{"formula": "Sc4ZnGaO", "sg": "Cmcm, orthorhombic", "xc": "r2SCAN", "atomic volume [Å^3/atom]": 18.3}
{"formula": "YMgZn2", "sg": "Fm-3m", "xc": "r2SCAN", "atomic volume [Å^3/atom]": 19.6}
{"formula": "CaHfO3", "sg": "I4/mcm", "xc": "r2SCAN", "atomic volume [Å^3/atom]": 12.9}
{"formula": "Sr2AcUO6", "sg": "P21/c", "xc": "r2SCAN+U", "atomic volume [Å^3/atom]": 16.9}
{"formula": "Fr2TlMo3F12", "sg": "R-3m, rhombohedral", "xc": "r2SCAN+U", "atomic volume [Å^3/atom]": 19.4}
{"formula": "TaNiRhIr", "sg": "Pmmm, orthorhombic", "xc": "r2SCAN", "atomic volume [Å^3/atom]": 13.9}
{"formula": "V3NiP2", "sg": "Pmc21, orthorhombic", "xc": "r2SCAN", "atomic volume [Å^3/atom]": 12.2}
{"formula": "Y5Sc", "sg": "Amm2", "xc": "r2SCAN", "atomic volume [Å^3/atom]": 32.2}
{"formula": "Ba2ZnIn", "sg": "P4/mmm, tetragonal", "xc": "r2SCAN", "atomic volume [Å^3/atom]": 36.9}
{"formula": "CrOF", "sg": "P21/m, monoclinic", "xc": "r2SCAN+U", "atomic volume [Å^3/atom]": 12.0}
{"formula": "CoNi3Pt", "sg": "P21/m, monoclinic", "xc": "r2SCAN", "atomic volume [Å^3/atom]": 11.7}
{"formula": "TiIr7", "sg": "Fm-3m, cubic", "xc": "r2SCAN", "atomic volume [Å^3/atom]": 14.2}
{"formula": "RbPbGaSe3", "sg": "Cmcm", "xc": "r2SCAN+rVV10", "atomic volume [Å^3/atom]": 30.8}
{"formula": "CaTaNi10", "sg": "Pmmm, orthorhombic", "xc": "r2SCAN", "atomic volume [Å^3/atom]": 12.6}
{"formula": "CaMn3O6", "sg": "Cmc21, orthorhombic", "xc": "r2SCAN+U", "atomic volume [Å^3/atom]": 11.5, "measured": "CaMn3O6 (P21/c): volume = 10.85 Å³/atom (diffraction)"}
{"formula": "Bi2InO4Cl", "sg": "P4/mmm, tetragonal", "xc": "r2SCAN", "atomic volume [Å^3/atom]": 16.2}
{"formula": "Fe4Ni3", "sg": "P6/mmm, hexagonal", "xc": "r2SCAN", "atomic volume [Å^3/atom]": 11.6}
{"formula": "NaCr2PaO8", "sg": "I-4m2, tetragonal", "xc": "r2SCAN", "atomic volume [Å^3/atom]": 13.1}
{"formula": "PtCuZn6", "sg": "R-3m, rhombohedral", "xc": "r2SCAN", "atomic volume [Å^3/atom]": 13.6}
{"formula": "Sc3PdAl3Sn2", "sg": "P-62m, hexagonal", "xc": "r2SCAN", "atomic volume [Å^3/atom]": 19.6}
{"formula": "La3Cr2C6", "sg": "P63/m, hexagonal", "xc": "r2SCAN", "atomic volume [Å^3/atom]": 14.8}
{"formula": "K6FeBr8", "sg": "I4/mmm, tetragonal", "xc": "r2SCAN+U+rVV10", "atomic volume [Å^3/atom]": 35.7}
{"formula": "Li2CaCdSb2", "sg": "Pmc21, orthorhombic", "xc": "r2SCAN", "atomic volume [Å^3/atom]": 24.7}
{"formula": "Ti4VTe8", "sg": "R-3m, rhombohedral", "xc": "r2SCAN+rVV10", "atomic volume [Å^3/atom]": 26.5}